Computed values

1. MnFeB2 (Amm2), +4.5% biaxial strain in the (001) plane, other dimensions held: MACE-MPA-0 (machine-learned potential) E_strain 42.33 meV per atom, half-trace of the in-plane stress tensor (compression negative) 17.46 GPa
2. tetragonal AuBiOTe (No. 129): MACE-MPA-0 (machine-learned potential) cell volume per atom 21.6 Å3/atom
3. VRh2Sn (I4/mmm): HSE06 electronic DOS in a window of about ±0.4 eV centered on the Fermi energy 0.247 states/eV per atom, spin polarization near the Fermi level 13.30 %, maximum site-projected spin moment 2.090 Bohr magnetons
4. trigonal YAlWO6 (No. 149): r2SCAN cell volume per atom 11.8 Å3/atom
5. hexagonal dilithium peroxide (No. 187): WC cell volume per atom 8.4 Å3/atom; vs expt.: LiO (P63/mmc): volume 8.47 Å³/atom (diffraction)
6. Cd2HgZnS4 (Cm): WC heat of formation -0.56 eV per atom
7. In2GaAlP4 (R3m): B1WC calculated minimum direct band gap 1.805 eV
8. 1T-germanium ditelluride (No. 164): rVV10 theoretical density 6.178 g/cc, average distance from each atom to its closest neighbor 2.985 angstrom, length of lattice vector a 4.315 angstrom, unit-cell parameter c 5.464 angstrom, average Ge-site bond length (6 nearest neighbors) 2.985 angstrom
9. orthorhombic RbAu2PS4 (No. 23): r2SCAN-L cell volume per atom 26.2 Å3/atom
10. tetragonal YScV2O8 (No. 82): LDA+U (remark: doubtful) hole effective mass mh* harmonically averaged over directions 1.769 m_0
11. ZrZnGa2 (P4/mmm): HSE06 electronic DOS in a window of about ±0.2 eV centered on the Fermi energy 0.230 states/eV per atom, mean Fermi velocity ⟨vF⟩ 9.071 10⁵ m/s, GH 73.36 GPa, Hill Young's modulus EH 179.8 GPa, elastic constant C11 202.8 GPa, elastic constant C12 57.59 GPa
12. CsRbCd2As2 (P4mm): PBEsol (remark: doubtful: the gap is so narrow that the bands may be inverted) hole effective mass mh* harmonically averaged over directions 0.375 m_0
13. trigonal MgLaNi2P2 (No. 164): r2SCAN electronic DOS in a window of about ±0.2 eV centered on the Fermi energy 0.478 states/eV per atom
14. tetragonal Mg2CuGaSe4 (No. 121): PBEsol B0 57 GPa
15. triclinic Ba2B2S5 (No. 1): TASK hole effective mass mh* harmonically averaged over directions 1.288 m_0
16. hexagonal NaCuSe (No. 194): HSE06 calculated bandgap 1.14 eV
17. Al3As2Sb (P3m1), -1% biaxial strain in the (0001) plane: PBEsol E_strain 2.243 meV per atom, half-trace of the in-plane stress tensor (compression negative) -1.422 GPa
18. ScBiO3 (Cc), -3% biaxial strain in the (001) plane: r2SCAN (remark: without LO-TO splitting) ω_max(Γ) 681 1/cm
19. orthorhombic Rb2PtSe2 (No. 71): r2SCAN (remark: without LO-TO splitting) ω_max(Γ) 211 1/cm
20. YMn2Si2 (I4/mmm): WC electronic DOS in a window of about ±0.2 eV centered on the Fermi energy 0.529 states/eV per atom, spin polarization near the Fermi level -6.27 %, maximum site-projected spin moment 1.734 Bohr magnetons; vs expt.: ordered moment 2.4 μB (for Mn)
21. Na2AsPS4 (P1), -1% uniaxial strain along [001]: LDA (remark: doubtful: the k-points may have missed a band edge, or a crossing of bands) calculated bandgap 1.19 eV
22. CdAu2F8 (C2/m): LDA (remark: doubtful) electron effective mass 1.45 m_0
23. monoclinic MgZnHfO4 (No. 8): r2SCAN+D3(BJ)-ATM heat of formation -2.88 eV per atom
24. tetragonal IrIn6 (No. 123): PET-OMAD-S (machine-learned potential) GH 16.37 GPa, Hill Young's modulus EH 45.16 GPa, elastic constant C11 95.00 GPa, elastic constant C12 52.42 GPa, elastic constant C13 44.45 GPa, elastic constant C33 87.98 GPa